- Ga2PAs (R3m, #160), R3m site ordering, fraction of unlike pairs = 12%: PET-MAD-S 1.6 (machine-learned potential) energy relative to the R3m ordering with 25% unlike pairs -0.925 meV/atom
- LaRbAsCl (R3m, #160), +0.5% biaxial strain parallel to (0001): PBE+D3(BJ) theoretical direct gap Eg,dir 1.862 eV
- RuCoNiSi6 (P3m1), +2% uniaxial strain along [1-100]: DFT (PBE) N(E) within ~0.2 eV of EF 0.349 states/eV per atom
- ZrSi4C3Ge2 (R3m): CHGNet 0.3.0 (machine-learned potential) (remark: doubtful: it relaxed to a cell whose proportions differ from the given one's by over 8%) cell volume per atom 14.2 A^3/atom
- Sn3C2Ge (P3m1, #156): DFT-LDA cell volume per atom 19.3 A^3/atom
- Ga2SeS, sheet: r2SCAN meta-GGA (remark: doubtful) IP 6.19 eV
- TaTiBa2O6 (P4/mmm, #123): PET-OMat-S (machine-learned potential) (remark: without LO-TO splitting) highest Γ-point phonon frequency 556 1/cm
- Ga8Se5S3 (P3m1), -4.5% biaxial strain in the (0001) plane: PBE+D3(BJ) average of the two in-plane principal stresses (tension taken as positive) -6.445 GPa
- LiLaCdAs2 (Pmmm), at 5 GPa: r2SCAN meta-GGA (remark: doubtful) N(E) within ~0.2 eV of EF 0.285 states/eV per atom
- YSnSbS4 (I-4m2, #119): PET-OMAD-S (machine-learned potential) (remark: without LO-TO splitting) highest Γ-point phonon frequency 257 1/cm
- wurtzite SiGe: r2SCAN meta-GGA cell parameter a 3.903 Å, c 6.452 Å, ρ_calc 3.929 g cm⁻³, avg. NN distance rNN 2.396 Å, distance from silicon to the closest atom in its first coordination shell 2.396 Å, longest center-to-vertex distance in the Si coordination polyhedron 2.413 Å
- ZrTi3S4Se4 (P3m1): rev-vdW-DF2 ΔEf -1.33 eV/atom
- MgCdSSe (R3m), +2.25% uniaxial strain along [11-20], other dimensions held: PET-OMat-S+D3(BJ) (machine-learned potential) E_strain 3.187 meV/atom, applied uniaxial stress (σ > 0 for tension) 1.740 GPa
- YScIn2N4 (P2/m): DFT-LDA (remark: doubtful: it includes the strain energy of another functional's geometry) ΔEf -1.09 eV/atom
- Ti2SeS (P-6m2, #187): DFT (PBEsol) cell volume per atom 15.4 A^3/atom
- β-SrSi2, +1.5% biaxial strain parallel to (001): PET-OMAD-S (machine-learned potential) cell volume per atom 22.6 A^3/atom; vs expt.: unstrained SrSi2 (I41/amd): volume = 22.63 Å³/atom (diffraction)
- θ-TaN, +0.5% biaxial strain parallel to (0001): CHGNet 0.3.0 (machine-learned potential) E_strain 0.500 meV/atom, average of the two in-plane principal stresses (tension taken as positive) 1.267 GPa
- PbGaIr2 (P-6m2, #187): DFT (PBE) ΔEf 0.08 eV/atom
- CoV2InH6 (Amm2, #38): PET-OMat-S (machine-learned potential) ΔEf 0.10 eV/atom
- AlIn2Sb2As (P3m1, #156): DFT (PBEsol) cell volume per atom 30.4 A^3/atom
- InSe (I4/mcm), -3% uniaxial strain along [001], other dimensions held: DFT (PBEsol) theoretical band-gap energy 0.00 eV; vs expt.: unstrained InSe (ε and β): band gap = 1.25 eV (298 K, direct, approximate)
- HfSrP2 (R-3m, #166), at 0.5 gigapascals: SevenNet-l3i5 (machine-learned potential) lowest zone-center optical phonon frequency (negative if imaginary) 80.36 1/cm
- AuBr, sheet: HSE06 hybrid DFT theoretical band-gap energy 3.19 eV
- cubic CaCsBr3, at 6 gigapascals: CHGNet 0.3.0 (machine-learned potential) cell volume per atom 31.9 A^3/atom